Calculated properties

Calculations on CoPSe (Pmn21) with PBEsol yield a theoretical energy gap of 0.00 eV.

With GW (G0W0 from r²SCAN), we obtain for Hg₆SeS₅ (P1) a theoretical energy gap of 2.27 eV.

Calculations on ZnLuGaSe₂STe (P1) with HSE06 yield a theoretical energy gap of 2.92 eV.

With PBEsol, we obtain for BaRaSr₄S₆ (C2/m) a theoretical energy gap of 2.14 eV.

With HSE12, we obtain for WTi₂C₃ (Cm) a theoretical energy gap of 0.00 eV.

Calculations on La2YGa (P4/mmm) with r²SCAN+SOC yield a theoretical energy gap of 0.00 eV.

With PBEsol+D3, we obtain for Sr₂OTe (P4/nmm) (in the Ba₂OTe lattice) a theoretical energy gap of 1.59 eV.

With HISS+SOC, we obtain for SnSiC (Cm) a theoretical energy gap of 0.00 eV.

Calculations on Cd2Zn3O5 (Imm2) with HSE06 yield a theoretical energy gap of 1.61 eV. Experimentally, Cd0.4Zn0.6O (alloy, wurtzite, P63mc) has an optical gap of 2.95 eV (direct, electrodeposited polycrystalline film, optical transmission).

With N12-SX, we obtain for YNaSTe (R3m) a theoretical energy gap of 1.92 eV.

With PBEsol, we obtain for K₃RbSnGeAs₄ (P1) a theoretical energy gap of 0.85 eV.

Calculations on ScAl₂N₃ (I4̄m2) with HSE06 yield a theoretical energy gap of 3.63 eV.

Calculations on Pb4SnS3Se2 (Imm2) with PBEsol (remark: doubtful: the gap is so narrow that the bands may be crossed or inverted) yield a theoretical energy gap of 0.03 eV.

With r²SCAN+D3(BJ), we obtain for InAl₅As₃P₃ (P3m1) ((0001) in-plane biaxial strain of -3%, no out-of-plane cell relaxation) a theoretical energy gap of 0.54 eV.

With HSE12s, we obtain for V₂MoTe₆ (C2/m) a theoretical energy gap of 0.00 eV.

With HSE06, we obtain for TiTeH₂ (R3̄m) a theoretical energy gap of 0.00 eV.

With HISS, we obtain for YScSeS (Cm) a theoretical energy gap of 0.00 eV.

With DSH, we obtain for magnesium aluminum oxide spinel (Fd3̄m) (-2% biaxial strain parallel to (110)) a theoretical energy gap of 9.19 eV.

Calculations on HfRhNiCu (Pmmm) (+1.6% biaxial strain in the (001) plane, other dimensions held) with HSE06 yield a theoretical energy gap of 0.00 eV.

Calculations on TiNb₂ (Fd3̄m) (in the TiW₂ lattice) with vdW-DF3-opt1 yield a theoretical energy gap of 0.00 eV.

Calculations on VPdSi₂ (P4/mmm) with HSEsol yield a theoretical energy gap of 0.00 eV.

With HSE06, we obtain for ZnTe (F-43m) (-0.5% biaxial strain in the (001) plane) a theoretical energy gap of 2.26 eV. Measurements on unstrained ZnTe (F-43m) find a band gap of 2.26 eV (bulk).

Calculations on In₃AlP₄ (Pm) with HSE06 yield a theoretical energy gap of 1.98 eV. When In3AlP4 (alloy, P63mc) is measured, the band gap is 2.05 eV (nanostructure, 300 K, cathodoluminescence).

With RS-DDH, we obtain for AlB3N4 (Cm) a theoretical energy gap of 4.25 eV.

With WC, we obtain for Mn₂NiPt₉ (P3̄m1) (+0.8% biaxial strain parallel to (0001)) a theoretical energy gap of 0.00 eV.

With PBE0, we obtain for Cs₂BeO₂ (I4/mmm) a theoretical energy gap of 4.92 eV.

Calculations on Cd₂Sn₂P₃Sb (C2) with mBJ yield a theoretical energy gap of 0.77 eV.

With HSE06, we obtain for Sn₂Cu (I4/mcm) a theoretical energy gap of 0.00 eV.

With LDA, we obtain for InGaP₂ (P3m1) a theoretical energy gap of 0.63 eV. As measured, Ga0.5In0.5P (alloy, F-43m) has a band gap of 1.9 eV (298 K, direct, random alloy (disordered Ga/In)).

With OFR2, we obtain for GaGe₅ (P6̄m2) a theoretical energy gap of 0.00 eV.

With evGW@r²SCAN, we obtain for SnHf₂SiO₈ (Cmmm) (in the SnGe₂SiO₈ lattice) a theoretical energy gap of 5.18 eV.

Calculations on TlIn₄I₅ (Immm) with HSE06 yield a theoretical energy gap of 1.97 eV.